Computed values

Crystal & Space group & System & experiment & Functional & V/N [Å³ per atom] \\
\hline
KNbO$_3$ (potassium niobate) & No. 38 & - & volume = 12.94 Å³/atom (diffraction) & DFT (r2SCAN) & 13 \\
CuAlOSe & P4/nmm & at 1 GPa & - & r2SCAN+rVV10 & 13 \\
Sr2NiO4 & I4/mmm & spins alternating (101) planes & - & DFT (PBEsol) & 13 \\
UAsTe & No. 129 & - & volume = 25.36 Å³/atom (diffraction) & MS0 & 25 \\
GeSi$_6$C$_7$ & No. 44 & - & - & DFT (PBEsol) & 11 \\
SrCaTe4 & P4/nbm & - & - & DFT (PBEsol) & 32 \\
Hf4ZnGaN2 & P-6m2 & +3% uniaxial strain along [11-20] & - & PET-OMAD-S (machine-learned potential) & 15 \\
Ru3CoAl4 & I4/mmm & +0.5% biaxial strain in the (110) plane & - & MACE-MPA-0 (machine-learned potential) & 13 \\
C$_{28}$H$_{20}$N$_2$O$_4$ & No. 15 & - & volume = 9.51 Å³/atom (123 K, diffraction) & rVV10 & 9 \\
In5GaAs3Sb3 & Pmm2 & - & - & DFT (r2SCAN) & 31 \\
Co$_2$Ti & No. 12 & - & Co2Ti (Fd-3m): volume = 12.55 Å³/atom (diffraction) & PET-OMat-S (machine-learned potential) & 12 \\
ordered In$_{0.25}$Ga$_{0.375}$Al$_{0.375}$As & No. 156 & ε$_{biax}$ = -2.4% in the (10$\bar{1}$0) plane & - & DFT (PBEsol) & 23 \\